First-principles data

At the r²SCAN level, Au1 Si3 Sr1 (I4mm) shows a computed band gap of 0.00 eV. As measured, Au1 Si3 Sr1 (I4mm) has a band gap of 0 eV (a metal, no gap).
At the GGA-PBEsol level, Cu1 Fe1 N1 (P4/nmm) (external pressure of 12 GPa) shows a lowest q = 0 optical phonon frequency ν$_{opt}$ (minus sign if imaginary) of 74.50 cm^-1.
At the GGA-PBEsol level, MgMo2Pt3 (P4/mmm) (remark: doubtful: the average over energy may be far from the value at the Fermi level itself, and can even change the other way) shows a density of states N(E) averaged over approximately E$_{F}$ ± 0.2 eV of 0.704 states/eV per atom.
According to MACE-MPA-0 (machine-learned potential), ZnPb5Se6 (C2/m) has a lowest q = 0 optical phonon frequency ν$_{opt}$ (minus sign if imaginary) of -81.92 cm^-1.
At the vdW-DF3-opt1 level, Ag1 V3 (Cmmm) shows a mean atomic volume of 14.0 Å³/atom.
According to r²SCAN, Ba1 Ge1 Si2 Zn1 (I-4m2) has a mean atomic volume of 21.3 Å³/atom.
At the GGA-PBEsol level, Al3 Re1 Rh2 (P4/mmm) shows a density of states N(E) averaged over approximately E$_{F}$ ± 0.4 eV of 0.533 states/eV per atom and a Γ-point frequency of the computational cell's topmost phonon branch of 402.4 cm^-1.
At the GGA-PBEsol level, Ti4Bi2SbAs5 (Pm) shows a bulk modulus B of 108 GPa.
At the PET-OMat-S (machine-learned potential) level, strontium disilicide (SrSi$_{2}$) (R-3m) shows a bulk modulus B of 53 GPa. Experiment gives SrSi2 (SrSi2 type, P4332) a bulk modulus of 50.3 GPa.
According to HSE06, La2Zn2PSbO2 (P4mm) (-1.5% uniaxial strain along [100]) has a computed band gap of 0.78 eV.
According to SCAN+rVV10, Al3 Ir2 Rh1 (Cmmm) (remark: doubtful: the average over energy may be far from the value at the Fermi level itself, and can even change the other way) has a density of states N(E) averaged over approximately E$_{F}$ ± 0.2 eV of 0.267 states/eV per atom.
According to HSE06, Al3 Ni5 (Cmmm) has a computed band gap of 0.00 eV.
According to r²SCAN, Ge1 Mo2 Si3 (Amm2) has an electron-phonon coupling strength λ of 0.088 and an electron mean free path λ (300 K) of 36.20 nm.
According to GGA-PBEsol, titania (TiO$_{2}$) (Ibam) (remark: without LO-TO splitting) has a highest Γ-point phonon frequency of 971 cm^-1. Experiment gives TiO2 (rutile, P42/mnm) a highest zone-centre phonon of 826 cm⁻¹ (B2g, highest Raman-active mode).
According to MACE-MPA-0 (machine-learned potential), Be1 Mg4 Se5 (I-4) has a mean atomic volume of 25.0 Å³/atom.
At the r²SCAN+D3(BJ) level, C3 Hf1 Nb1 Ta1 (Imm2) shows a computed band gap of 0.00 eV.